DFT results

A neutral Cl vacancy in Rb5H3Cl2 (C2/m) (30-atom cell) was studied in HSE06 hybrid DFT, where its computed widest gap near the Fermi level equals 2.358 eV, its computed gap between filled and empty levels equals 0.692 eV, its net spin moment of the cell equals 1 μB and its largest spin moment on one atom equals 0.014 μB.
Within HSE06 hybrid DFT, a neutral Se vacancy in Pb4 S3 Se1 (#2) (32-atom simulation cell) is found to have a computed widest gap near the Fermi level of 0.433 eV and a computed gap between filled and empty levels of 0.433 eV.
A neutral Ba vacancy in Ba1 O1 S1 Zn1 (#29) (32-atom simulation cell) was studied in HSE06 hybrid DFT, where its computed widest gap near the Fermi level equals 1.734 eV, its net spin moment of the cell equals 2 μB and its largest spin moment on one atom equals 0.461 μB. When undoped Ba1 O1 S1 Zn1 (Cmcm) is measured, the optical gap is 3.9 eV (give or take 0.3, at an unstated temperature, by diffuse-reflectance spectroscopy).
Ba1 Ca1 Te3 Zn1 (#63) was studied in HISS, where its computed widest gap near the Fermi level equals 2.434 eV and its computed gap between filled and empty levels equals 2.434 eV.
Pt on the In site in In1 Nb1 O4 (#13) (1/8 substitution) was studied in RS-DDH, where its computed widest gap near the Fermi level equals 2.324 eV, its computed gap between filled and empty levels equals 2.324 eV, its net spin moment of the cell equals 1 μB and its largest spin moment on one atom equals 0.573 μB.
S on the O site in Cs3 F3 O3 Te1 (#146) (1/9 substitution) was studied in DFT (PBEsol) (remark: doubtful), where its computed widest gap near the Fermi level equals 2.099 eV.
Within r2SCANh, 6H-ZnS is found to have a computed widest gap near the Fermi level of 3.403 eV and a computed gap between filled and empty levels of 3.403 eV. When ZnS (P63mc) is measured, the band gap is 3.84 eV (6H).
F on the O site (site 2 of 4) in O4 S1 Te1 (#9) (1/16 substitution) was studied in HSE06 hybrid DFT, where its computed widest gap near the Fermi level equals 2.318 eV, its computed gap between filled and empty levels equals 2.318 eV, its net spin moment of the cell equals 1 μB and its largest spin moment on one atom equals 0.190 μB.
Within HSE12s, Na6P2SbSe7 (Cm) (close pair) is found to have a computed widest gap near the Fermi level of 0.873 eV and a computed gap between filled and empty levels of 0.873 eV.
A neutral Se vacancy in Mo1 S1 Se1 (#51) (24-atom simulation cell) was studied in HSE06+D3(BJ), where its computed widest gap near the Fermi level equals 0.514 eV and its computed gap between filled and empty levels equals 0.514 eV. When Mo1 S1 Se1 (Janus 1H monolayer, P3m1) is measured, the optical gap is 1.75 eV (monolayer, 77 K, photoluminescence).
Within HSE06 hybrid DFT, Sn on the Si site in Ba3 I2 Si1 (#70) (1/4 substitution) is found to have a computed widest gap near the Fermi level of 0.662 eV and a computed gap between filled and empty levels of 0.662 eV.
O7 Sn2 Sr3 (#63) was studied in DD-RSH-CAM, where its computed widest gap near the Fermi level equals 5.396 eV and its computed gap between filled and empty levels equals 5.396 eV.
Cr1 H1 O2 (#9) was studied in optB86b-vdW+U, where its computed widest gap near the Fermi level equals 3.115 eV and its computed gap between filled and empty levels equals 3.115 eV. In experiments on Cr1 H1 O2 (phase not stated), the optical gap is 3.0 eV (n-type inner layer of passive film on Cr, pH 8.5 buffer, photocurrent spectroscopy).
Cd on the Hg site in Hg1 S2 Zn1 (#115) (1/8 substitution) was studied in DD-RSH-CAM, where its computed widest gap near the Fermi level equals 1.974 eV and its computed gap between filled and empty levels equals 1.974 eV.
Within HSE06 hybrid DFT, rhombohedral BiFeO$_3$ is found to have a computed widest gap near the Fermi level of 3.507 eV, a computed gap between filled and empty levels of 3.507 eV and a largest spin moment on one atom of 4.065 μB. Measurements on it find an ordered moment of 3.7 μB (perovskite, for Fe, neutron diffraction).
ScGeTaO6 (P42nm) was studied in DFT-LDA, where its computed widest gap near the Fermi level equals 2.224 eV and its computed gap between filled and empty levels equals 2.224 eV.
Within HSE06 hybrid DFT, Sr on the Na site in As2 Au3 K1 Na2 (#166) (1/8 substitution) is found to have a computed widest gap near the Fermi level of 0.762 eV and a computed gap between filled and empty levels of 0.000 eV.
Within HSE06 hybrid DFT, Sr on the Ca site (site 1 of 3) in Ca6 O1 Si2 (#14) (1/24 substitution) is found to have a computed widest gap near the Fermi level of 0.767 eV and a computed gap between filled and empty levels of 0.767 eV.
Within HSE06 hybrid DFT, In on the Mn site in Br2 Cl4 K2 Mn1 (#139) (1/4 substitution) is found to have a computed widest gap near the Fermi level of 1.388 eV, a computed gap between filled and empty levels of 0.000 eV, a net spin moment of the cell of 8 μB and a largest spin moment on one atom of 3.329 μB.
O on the S site in Ag2 Cd1 S2 Se2 Si1 (#42) (1/8 substitution) was studied in HSE06 hybrid DFT, where its computed widest gap near the Fermi level equals 1.243 eV and its computed gap between filled and empty levels equals 1.243 eV.
β-MgMoO$_4$ was studied in sX-LDA, where its computed widest gap near the Fermi level equals 4.914 eV and its computed gap between filled and empty levels equals 4.914 eV. In experiments on it, the band gap is 4.97 eV (single crystal, optical absorption edge).
In3Ga4PAs6 (Cm) was studied in HSE06 hybrid DFT, where its computed widest gap near the Fermi level equals 0.615 eV and its computed gap between filled and empty levels equals 0.615 eV.
Within r2SCAN0, a neutral Zr vacancy in Bi2 O6 Sr1 Zr1 (#146) (40-atom simulation cell) is found to have a computed widest gap near the Fermi level of 3.110 eV and a computed gap between filled and empty levels of 3.110 eV.
Within RS-DDH, Si on the Te site in zinc blende MgTe (1/16 substitution) (remark: doubtful: the run may have ended in a false, metastable or unconverged electronic or spin state) is found to have a computed widest gap near the Fermi level of 1.431 eV. As measured, undoped MgTe (F-43m) has a band gap of 3.6 eV.
S substituting for As (site 2 of 2) in Ba2GeAs2 (P21/c) (1 in 16) was studied in r2SCAN+D3(BJ) (remark: doubtful: a missing or small moment may come from starting with too little spin, or none), where its computed widest gap near the Fermi level equals 0.586 eV and its computed gap between filled and empty levels equals 0.000 eV.
Al1 O6 Sc1 Zn3 (#160) was studied in HISS, where its computed widest gap near the Fermi level equals 4.841 eV and its computed gap between filled and empty levels equals 4.841 eV.
Within HSE06 hybrid DFT, neutral interstitial Li in Mg1 S4 Se4 Zn7 (#156) (48-atom simulation cell) is found to have a computed widest gap near the Fermi level of 2.028 eV and a computed gap between filled and empty levels of 0.000 eV.
Te substituting for Zr in ZrS3 (P21/m) (1 in 8) was studied in r2SCAN0, where its computed widest gap near the Fermi level equals 2.784 eV and its computed gap between filled and empty levels equals 2.784 eV. As measured, undoped ZrS3 (ZrSe3 type, P21/m) has an optical gap of 2.2 eV (optical absorption).
O on the Cl site in Cl6 Mn1 Rb2 (#225) (1/24 substitution) was studied in HSE06 hybrid DFT (remark: doubtful), where its computed widest gap near the Fermi level equals 1.878 eV, its computed gap between filled and empty levels equals 1.878 eV, its net spin moment of the cell equals 11 μB and its largest spin moment on one atom equals 3.302 μB.
double perovskite Cs2NaSbCl6 (Fm-3m) was studied in r2SCAN+D4, where its computed widest gap near the Fermi level equals 3.386 eV and its computed gap between filled and empty levels equals 3.386 eV.
Within HSE06 hybrid DFT, In on the Pb site in Pb2 Sr1 Te3 (#12) (1/10 substitution) is found to have a computed widest gap near the Fermi level of 0.924 eV and a computed gap between filled and empty levels of 0.000 eV.
Within DD-r2SCANH, Li3TaO4 (I-43m) is found to have a computed widest gap near the Fermi level of 7.204 eV and a computed gap between filled and empty levels of 7.204 eV. Experimentally, Li3TaO4 (alloy, Fm-3m) has a band gap of 4.65 eV.